Computed values

Sc2GeSb2Se7 (P-3m1, No. 164), biaxial ε∥ = +1.5%, (0001) plane; rev-vdW-DF2; energy relative to the unstrained cell 3.321 meV/atom; mean in-plane stress, positive in tension 1.412 GPa
WNbTe4 (Cm, No. 8); rev-vdW-DF2; mean distance from the Te site to its 3 nearest neighbours 2.771 Å
CoRu2NiSi4 (Pm); DFT-PBE; density of states within about 0.2 eV of the Fermi level 0.321 states/eV per atom; spin polarisation near the Fermi level 1.98 %; largest spin moment on one atom 0.338 μB
ordered MoS1.5Te0.5 (P3m1, No. 156), uniaxial strain ε = +4.5% along [0001]; PBE+D3(BJ); volume 19.5 Å³ per atom
HfSi3O8 (Fmm2, No. 42); DFT-PBE (remark: doubtful: it includes the strain energy of another functional's geometry); formation energy -2.98 eV per atom
cubic SrZrO3 (Pm-3m); PET-OMat-S (machine-learned potential); longitudinal speed of sound in a polycrystal 7.232 km/s; transverse speed of sound in a polycrystal 4.143 km/s; elastic Debye temperature 561.5 K
TiSc3O6 (P-62m, No. 189); DFT (r2SCAN); density 3.268 g/cm³; mean distance to the nearest neighbour 1.969 Å; lattice constant a 6.343 Å; lattice constant c 4.066 Å; mean distance from the Sc site to its 5 nearest neighbours 2.101 Å
rock-salt TiN (Fm-3m), +3% biaxial strain in the (001) plane, other dimensions held; MEAM (force field); energy relative to the unstrained cell 39.19 meV/atom; mean in-plane stress, positive in tension 20.21 GPa
Al2In3BAs6 (Cm, No. 8); DFT-PBE; formation energy -0.14 eV per atom
ZrVS2Se2 (P-3m1); PBE+D3(BJ); volume 20.0 Å³ per atom
Zn3Cd2MgO6 (Cm, No. 8), biaxial ε∥ = +2.4%, (100) plane; DFT-PBEsol; hole mass (harmonic mean over directions) 0.420 m_e; energy relative to the unstrained cell 6.026 meV/atom; mean in-plane stress, positive in tension 3.168 GPa
RhAl (rhodium aluminide) (P-6m2, No. 187); PET-OMat-S (machine-learned potential); lowest optical phonon at the zone centre (negative if imaginary) 218.6 cm⁻¹
C14 Fe2Hf (P63/mmc, No. 194); PET-OMat-S (machine-learned potential); volume 13.9 Å³ per atom
AlNiCuTi (P4mm, No. 99); PET-OMat-S (machine-learned potential); elastic constant C44 90.12 GPa; Poisson's ratio (Hill average) 0.394
Li2PTaO6 (R3, No. 146); MACE-MPA-0+D3(BJ) (machine-learned potential); elastic constant C44 28.91 GPa; Poisson's ratio (Hill average) 0.268; longitudinal speed of sound in a polycrystal 5.445 km/s; transverse speed of sound in a polycrystal 3.067 km/s; elastic Debye temperature 478.9 K
Pt3WSi4 (Pm, No. 6); DFT-PBEsol; density of states within about 0.2 eV of the Fermi level 0.424 states/eV per atom
Ga3AlO6 (Cm), -1.5% biaxial strain in the (001) plane; HSE06@PBE; calculated smallest direct gap 4.695 eV [expt.: Al0.5Ga1.5O3 (alloy, monoclinic beta, C2/m): band gap 5.15 eV (film, XPS energy loss onset)]
SiO2 (C2), -3% uniaxial strain along [010]; non-SCC DFTB (tight binding); volume 16.0 Å³ per atom [expt.: unstrained SiO2 (P3121): volume 12.58 Å³/atom (diffraction)]
CuInTe2 (R3m); MS2; calculated band gap 0.00 eV [expt.: CuInTe2 (I-42d): band gap 0.95 eV]
ScNbO4 (scandium niobate) (P-4m2, No. 115); mBJ; hole mass (harmonic mean over directions) 1.443 m_e
Na3CaLuSe4 (P-43m); DFT-PBE; volume 30.7 Å³ per atom
LuAgS2 (I41/amd); DFT-PBEsol; mean electron effective mass 0.25 electron masses
MoZrC (P31m, No. 157); DFT-PBEsol; density of states within about 0.2 eV of the Fermi level 0.619 states/eV per atom
Cr2WTaP4 (Amm2, No. 38); PET-OMat-S (machine-learned potential); bulk modulus 198 GPa